How well do first-principles methods describe Na(C2H5O2N)(NO3) (Cc)?

Volume
- calculated, DFT (r2SCAN): 9.82 Å³/atom
- expt.: 10.01 Å³/atom (293 K, diffraction)